SCAN run on CsKClI (space group R3m, #160) finished: calculated E_g^dir = 4.276 eV
PBE run on KBBF (KBe2BO3F2) (space group R32), -2.25% biaxial strain in the (0001) plane, other dimensions held finished: calculated E_g^dir = 6.092 eV [observed: unstrained KBe2BO3F2 (R32): optical gap 9.7 eV (7 K, lowest)]
PBE run on marcasite FeTe2 (space group Pnnm), -2% uniaxial strain along [010] (remark: doubtful: the gap is so narrow that the bands may be crossed or inverted) finished: calculated E_g^dir = 0.642 eV
B3LYP run on niningerite (MgS), (001) in-plane biaxial strain of -2% finished: calculated E_g^dir = 5.604 eV